Ti4O7 (P-1), on the r2SCAN+U structure
functional: LC-ωPBE
computed lowest direct bandgap: 6.75 eV

sillenite-type Bi<sub>12</sub>O<sub>20</sub>Ti, geometry: r2SCAN
functional: evGW0
computed lowest direct bandgap: 4.23 eV

CaI2 (P-3m1), on the r2SCAN+rVV10 structure
functional: CAM-B3LYP
computed lowest direct bandgap: 7.94 eV

beta-AgI (P63mc), on the r2SCAN+rVV10 structure
functional: hybrid DFT (HSE06)
computed lowest direct bandgap: 2.53 eV
measured: band gap = 2.8 eV (wurtzite, 300 K)

2H-WSe2 (P63/mmc)
functional: PBE0
computed lowest direct bandgap: 2.64 eV
measured: smallest direct gap = 1.62 eV (spectroscopic ellipsometry)

As<sub>2</sub>Br<sub>3</sub>Cd<sub>4</sub> (Pa-3), structure relaxed with r2SCAN+rVV10
functional: hybrid DFT (HSE06)
computed lowest direct bandgap: 1.89 eV

layered LiCoO2 (R-3m), on the r2SCAN+U structure
functional: QSGW
computed lowest direct bandgap: 4.64 eV

BFe<sub>2</sub>O<sub>12</sub>P<sub>3</sub> (P6<sub>3</sub>/m)
functional: r²SCAN+D3
remark: D3 may have made this false
computed lowest direct bandgap: 2.30 eV

wulfenite (MoO<sub>4</sub>Pb), geometry: r2SCAN
functional: hybrid DFT (HSE06)
computed lowest direct bandgap: 3.89 eV

B<sub>8</sub>Cd<sub>12</sub>Ge<sub>17</sub>O<sub>58</sub> (P-4), geometry: r2SCAN
functional: G0W0@PBE
computed lowest direct bandgap: 4.37 eV

monoclinic NiO<sub>4</sub>W, r2SCAN+U relaxed structure
functional: G0W0@r²SCAN
computed lowest direct bandgap: 3.56 eV
measured: NiO4W (P2/c): smallest direct gap = 3.0 eV (nanostructure, UV-Vis-NIR absorbance)

Se<sub>4</sub>Sn<sub>2</sub>Sr (Fdd2)
functional: BLYP
remark: it relaxed far from the starting structure
computed lowest direct bandgap: 1.04 eV

B<sub>6</sub>Ba<sub>2</sub>H<sub>4</sub>O<sub>13</sub> (P2<sub>1</sub>)
functional: r²SCAN0
computed lowest direct bandgap: 8.37 eV

orthorhombic thallium titanyl phosphate (TlTiO(PO4)) (Pna2_1)
functional: B3LYP
computed lowest direct bandgap: 4.50 eV

Ga<sub>4</sub>Se<sub>7</sub>Sn (Pc)
functional: RPBE
computed lowest direct bandgap: 1.55 eV
measured: band gap = 2.55 eV

Li2SO4·H2O (P21)
functional: B3LYP
computed lowest direct bandgap: 7.74 eV

Na<sub>2</sub>O (Fm-3m)
functional: HSE06+D3
computed lowest direct bandgap: 3.82 eV

B20 OsSi, geometry: r2SCAN
functional: LC-ωPBE
computed lowest direct bandgap: 5.77 eV
measured: band gap = 0.34 eV (cubic)

Bi2MnTe4 (R-3m)
functional: B3LYP
remark: it relaxed far from the starting structure
computed lowest direct bandgap: 1.76 eV
measured: band gap = 0.17 eV (single crystal, 30 K, infrared interband onset)

Eu<sub>3</sub>S<sub>9</sub>Sb<sub>4</sub> (Pnma)
functional: HSEsol
computed lowest direct bandgap: 0.70 eV

MoO<sub>7</sub>TeZn<sub>2</sub> (P2<sub>1</sub>), geometry: r2SCAN
functional: PBE0
computed lowest direct bandgap: 5.55 eV

cadmium thiogallate (CdGa<sub>2</sub>S<sub>4</sub>)
functional: revPBE+D3
computed lowest direct bandgap: 2.37 eV
measured: smallest direct gap = 3.25 eV (thiogallate, 300 K, forbidden transition, optical)

Tl3AsS4 (Pnma)
functional: vdW-DF2
computed lowest direct bandgap: 1.54 eV
measured: band gap = 1.8 eV

C<sub>4</sub>CdK<sub>2</sub>N<sub>4</sub> (Fd-3m)
functional: B3LYP
computed lowest direct bandgap: 8.15 eV